DFT results

DFT-PBEsol run on Fe₂Pt₃Ni₃ in P-4m2, no. 115 finished: magnetic moment = 1.20 μB per atom
PBE+U run on Ba₂NiGaF₉ in P2₁, no. 4 finished: magnetic moment = 0.15 μB per atom
DFT-PBE run on Fe3Co in Cmmm finished: magnetic moment = 2.30 μB per atom; vs experiment: Fe0.75Co0.25 (alloy, Im-3m): saturation moment per atom = 2.45 μB (magnetization)
HSEsol run on Ba₂FeMoO₆ in P4/mmm, no. 123, P4/mmm ordering, 33% unlike pairs finished: magnetic moment = 0.46 μB per atom; vs experiment: Ba2FeMoO6 (double perovskite, Fm-3m): saturation moment per atom = 0.3 μB (polycrystal, high-field value, low temperature, SQUID magnetometry)